DFT results

compound; symmetry; functional; V/N [Å^3/atom]; experimental value
In2SSe3Zn; No. 8; GGA-PBEsol; 25.8; -
Ni3Pd2; No. 6; r²SCAN; 12.6; -
Cu9LiNi2; No. 164; SevenNet-l3i5 (machine-learned potential); 11.6; -
CrCsTe2; No. 166; GGA-PBEsol; 31.0; -
CaPtSi; P213; r²SCAN; 21.3; -
beta-MoNi4; -; OFR2; 11.2; volume 11.66 Å³/atom (diffraction)
NaCdAs; F-43m; GGA-PBEsol; 23.0; NaCdAs (Pnma): volume 22.71 Å³/atom (diffraction)
vanadium trifluoride oxide (VOF3); No. 36; r2SCAN+D3(BJ); 12.4; VOF3 (P21/c): volume 13.02 Å³/atom (183 K, diffraction)
CoS2Ti3Zr3; No. 189; GGA-PBEsol; 15.7; -
Be3STe3Zn; No. 160; r²SCAN; 21.7; -
CdPb2SnTe4; No. 10; DFT-LDA; 30.4; -
α-B; R-3m; SOGGA; 7.1; volume 7.32 Å³/atom (diffraction)
Cl2CuK; No. 166; GGA-PBEsol; 35.3; -
VW2Si6; C222; r²SCAN; 13.1; -
ScSiY; No. 139; r2SCAN+D3(BJ); 22.5; -
AuBiSr; No. 216; TM; 29.6; AuBiSr (P63/mmc): volume 28.80 Å³/atom (diffraction)